Computed values

1. Cu2Al2SiGeSe8 (C2): DFT-PBEsol volume 22.9 Å³ per atom
2. In2Ga2Al2PN5 (C2): PET-MAD-S 1.6 (machine-learned potential) volume 13.6 Å³ per atom
3. Zr5Al2C3 (R-3m): DFT-PBEsol volume 16.2 Å³ per atom
4. Y4PdNi2Zn (R-3m): DFT-r2SCAN volume 20.6 Å³ per atom
5. RuO2 (C2/m): DFT-r2SCAN volume 11.1 Å³ per atom [expt.: RuO2 (P42/mnm): volume = 10.46 Å³/atom (diffraction)]
6. CsBH2F2 (P1): DFT-r2SCAN volume 17.4 Å³ per atom
7. RhPt5 (Cmmm): r2SCAN+SOC volume 15.0 Å³ per atom
8. NbRh3B (Pm-3m): DFT-r2SCAN volume 13.5 Å³ per atom
9. AgIn2AsS2 (I-4m2): DFT-r2SCAN volume 25.9 Å³ per atom
10. γ-GaSe (R3m), +0.8% uniaxial strain along [1-100]: HSE06+D3 volume 25.1 Å³ per atom [expt.: unstrained GaSe (P63/mmc): volume = 24.24 Å³/atom (diffraction)]
11. Mg2HgBN3 (I4/mmm): DFT-r2SCAN volume 12.1 Å³ per atom
12. Ti3Ta5 (P4/mmm): DFT-r2SCAN volume 17.7 Å³ per atom
13. NiAs-type VS, at 10 GPa: vdW-DF3-opt1 volume 12.3 Å³ per atom [expt.: VS (P63/mmc) at ambient pressure: volume = 14.21 Å³/atom (diffraction)]
14. NiIn4Ag (P4/mmm), +1.5% biaxial strain in the (001) plane: DFT-r2SCAN volume 21.0 Å³ per atom
15. Y2Pd2Co (Immm), at 15 GPa: DFT-PBEsol volume 17.2 Å³ per atom
16. B8 AlAs, +2% uniaxial strain along [0001]: GFN1-xTB (tight binding) (remark: doubtful: it relaxed to a cell whose proportions differ from the given one's by over 8%) volume 16.9 Å³ per atom [expt.: unstrained AlAs (F-43m): volume = 22.67 Å³/atom (diffraction)]
17. Ba3SeO6 (R-3): WC volume 15.9 Å³ per atom
18. Hf4Co (Ibam): DFT-r2SCAN volume 19.7 Å³ per atom
19. TiRu2Ni (P4/mmm): MACE-MPA-0 (machine-learned potential) volume 13.4 Å³ per atom
20. NbS (P-6m2), +1.5% uniaxial strain along [1-100]: rev-vdW-DF2 volume 15.8 Å³ per atom [expt.: unstrained NbS (P-6m2): volume = 15.55 Å³/atom (diffraction)]
21. BaSr2FeO5 (Immm), no spin: DFT-r2SCAN volume 14.2 Å³ per atom
22. Sc5Sb4Se (I4/m): PET-OMAD-S (machine-learned potential) volume 23.5 Å³ per atom
23. Se2S (C2): HSE06+D3 (remark: doubtful: it relaxed to a cell whose proportions differ from the given one's by over 8%) volume 29.3 Å³ per atom
24. β-Ge3N4, +3% biaxial strain in the (11-20) plane: DFT-HSE06 volume 12.7 Å³ per atom
25. ScGe2 (Cmcm), -1.6% biaxial strain in the (001) plane: DFT-r2SCAN volume 18.0 Å³ per atom
26. Sr3In2O6 (I4/mmm), -0.75% biaxial strain in the (001) plane: MACE-MPA-0 (machine-learned potential) volume 16.2 Å³ per atom
27. Ta3W3Mo2 (Immm): DFT-r2SCAN volume 16.5 Å³ per atom
28. Gd3Pb7 (Cmmm): DFT-PBEsol volume 27.8 Å³ per atom
29. Mg2HfTiN4 (P-1), P-1 order: DFT-HSE06 volume 10.4 Å³ per atom
30. ScIn3S6 (R-3), +0.5% biaxial strain in the (10-10) plane: DFT-PBEsol volume 21.7 Å³ per atom
31. Zr4NbGa3 (I4/mmm): MACE-MPA-0 (machine-learned potential) volume 19.2 Å³ per atom
32. NiPtAu2Ag4 (Pm), +1.5% biaxial strain in the (001) plane: DFT-r2SCAN volume 16.5 Å³ per atom